{"formula": "AgCuF6S", "sg": "P-1, triclinic", "xc": "r2SCAN+rVV10", "heat of formation [eV per atom]": -1.61}
{"formula": "GeO4Sn2", "sg": "P42/mbc, tetragonal", "xc": "r2SCAN+rVV10", "heat of formation [eV per atom]": -1.61}
{"formula": "MgMnB4", "sg": "Pbam", "case": "no spin", "xc": "r2SCAN", "heat of formation [eV per atom]": -0.24}
{"formula": "O7Ti2W", "sg": "P21/c, monoclinic", "case": "nonmagnetic calculation", "xc": "r2SCAN+rVV10", "heat of formation [eV per atom]": -2.92}
{"formula": "O4Se2SrV2", "sg": "P1, triclinic", "xc": "r2SCAN", "heat of formation [eV per atom]": -2.17}
{"formula": "Co18NiOsY4", "sg": "Imm2, orthorhombic", "xc": "r2SCAN", "heat of formation [eV per atom]": -0.07}
{"formula": "Fe4Ir9Rh3", "sg": "P4/mmm, tetragonal", "xc": "r2SCAN", "heat of formation [eV per atom]": -0.07}
{"formula": "InMoO3", "sg": "P-1, triclinic", "xc": "r2SCAN", "heat of formation [eV per atom]": -1.84}
{"formula": "GaNi2Ta3", "sg": "Fd-3m, cubic", "xc": "r2SCAN", "heat of formation [eV per atom]": -0.25}
{"formula": "aluminum telluride", "sg": "C2/m, monoclinic", "observed": "Al2Te3 (phase not stated): formation enthalpy -78 kcal/mol (298 K, combustion microbomb calorimetry)", "xc": "r2SCAN+rVV10", "heat of formation [eV per atom]": -0.50}
{"formula": "Co3MnSe4", "sg": "P-3m1, trigonal", "xc": "r2SCAN+rVV10", "heat of formation [eV per atom]": -0.23}
{"formula": "lithium nickel oxide", "sg": "P21/c, monoclinic", "observed": "LiNiO2 (R-3m): formation enthalpy -593.2 kJ/mol (powder, 298 K, high-temperature oxide melt drop solution calorimetry)", "xc": "r2SCAN+U", "heat of formation [eV per atom]": -1.51}